[PBE] MnCoB2 (P21/m): largest atom-resolved magnetic moment = 1.50 Bohr magnetons, saturation magnetisation μ_0M_s = 0.71 T, Fermi-level spin polarization magnitude = 59 %, ferromagnetic stabilization energy relative to the lowest competing magnetic order = 19 meV per magnetic atom [expt.: Co0.5Mn0.5B (alloy, Pnma): saturation moment per atom 0.4245 μB (VSM)]
[r2SCAN] Rb9Rh2O9 (C2/m): formation energy from the elements = -1.21 eV per atom
[r2SCAN+rVV10] Ni2 Sb1 Te2 (P6_3/mmc): calculated band gap = 0.00 eV
[the Bethe-Salpeter equation (on r2SCAN's bands)] double perovskite barium indium niobate: BSE binding energy of the lowest singlet exciton = 1.058 eV, E(first bright exciton) − E(S1) = 493 meV, energy of the first non-dark singlet exciton relative to the lowest singlet = 493 meV, total oscillator strength per unit volume of the lowest-energy bright exciton = 2.83 per nm³, first bright exciton's oscillator strength in its most strongly absorbed polarisation = 2.8 per nm³, E(S1) − E(T1) = 264.1 meV
[r2SCAN0] KAlSi3O8 (C2): V/N = 13.9 Å^3/atom
[an independent-particle absorption spectrum with spin-orbit coupling (PBE, with HSE06's shift)] Tl2Hg3Se4 (C2/c), gap: HSE06, wavelength: 589, thickness: 500: calculated absorption onset relative to the band gap with spin–orbit coupling = 0.28 eV, polarization anisotropy of the absorption onset with spin-orbit coupling = 0.25 eV, linear absorption coefficient at a wavelength of 589 nm including spin-orbit effects = 1.29 per μm, upper limit of solar power conversion efficiency (PCE) for a 500 nm film with SOC included = 19.7 %, SOC-included refractive index at a wavelength of 589 nm = 4.05, birefringence at 589 nm with SOC = 0.118
[r2SCAN+rVV10] Cl3 I1 La4 Sn2 (P3m1): mass density = 5.16 g/cm³, energy relative to the most stable decomposition products = 29 meV per atom, cohesive energy of the solid = 4.74 eV per atom
[r2SCAN+D4] Rh1 Te4 Ti2 (P-3m1): V/N = 23.9 Å^3/atom
[AFQMC on the volume (with the RPA's size correction and r2SCAN+rVV10's curve)] matlockite-type BaClF (P4/nmm): AFQMC atomic volume = 22.93 Å^3/atom, bulk modulus K calculated with AFQMC = 51 GPa [expt.: volume 23.25 Å³/atom (diffraction), bulk modulus 45 GPa (powder, high-pressure X-ray diffraction)]
[PBEsol] titanium monohydride (TiH) (I-4m2): formation energy from the elements = -0.40 eV per atom
[r2SCAN+rVV10] MgH6C2O6S2 (P-3), orbitals: C H Mg O S: Mg s contribution to the monolayer conduction band minimum = 2 %, O s contribution to the monolayer conduction band minimum = 1 %, relative O-p weight at the conduction band edge of the isolated layer = 0.0 %, S s contribution to the monolayer conduction band minimum = 1 %, relative S-p weight at the conduction band edge of the isolated layer = 0.0 %
[PBE] Mg2PtCuIn2 (C2): mass density = 7.64 g/cm³, cohesive energy of the solid = 3.13 eV per atom, total density of states (TDOS) at EF = 0.39 per eV per atom
[an optimally tuned hybrid (PBE-based)] Cs1 Cu1 O1 (Cmcm): tuned amount of Fock exchange in the short range = 27.8 %, quadratic spread of the Wannier function used to tune the functional = 2.00 Å²
[PBE] Ba2 O6 Pb1 Pt1 (Fm-3m): bulk modulus B0 = 86 GPa
[r2SCAN] Pt1 W1 (P4/mmm): mass density = 20.58 g/cm³, energy relative to the most stable decomposition products = 97 meV per atom, cohesive energy of the solid = 6.99 eV per atom, total density of states (TDOS) at EF = 0.70 per eV per atom
[r2SCAN+U] Ca2Mn2AsF5 (I4mm): formation energy from the elements = -2.90 eV per atom
[r2SCAN] Li2 O2 Pb1 (Pm): mass density = 6.04 g/cm³, cohesive energy of the solid = 3.98 eV per atom
[r2SCAN] Ta3C2 (P63/mmc): bulk modulus B0 = 293 GPa
[PBE] CsVMoCl6 (P3m1): net magnetic moment μ = 0.00 μ_B/atom
[r2SCAN+U] O12 Sn3 Sr4 V1 (P2_1/c): largest atom-resolved magnetic moment = 0.77 Bohr magnetons, saturation magnetisation μ_0M_s = 0.00 T, ferromagnetic stabilization energy relative to the lowest competing magnetic order = -31 meV per magnetic atom
[HSE06] Ag1 Al1 Be1 Te3 (Cc): calculated minimum direct energy gap = 2.75 eV, mass density = 5.27 g/cm³, energy relative to the most stable decomposition products = 29 meV per atom
[r2SCAN] Be6 Cr6 Hf1 (Immm), without spin polarization: formation energy from the elements = 0.10 eV per atom
[HSE06] Cl6 Co1 Cs2 Li1 (P-3m1): calculated band gap = 3.49 eV
[r2SCAN] Be2 O5 Y2 (C2/c): mass density = 4.99 g/cm³, energy relative to the most stable decomposition products = 77 meV per atom, cohesive energy of the solid = 6.74 eV per atom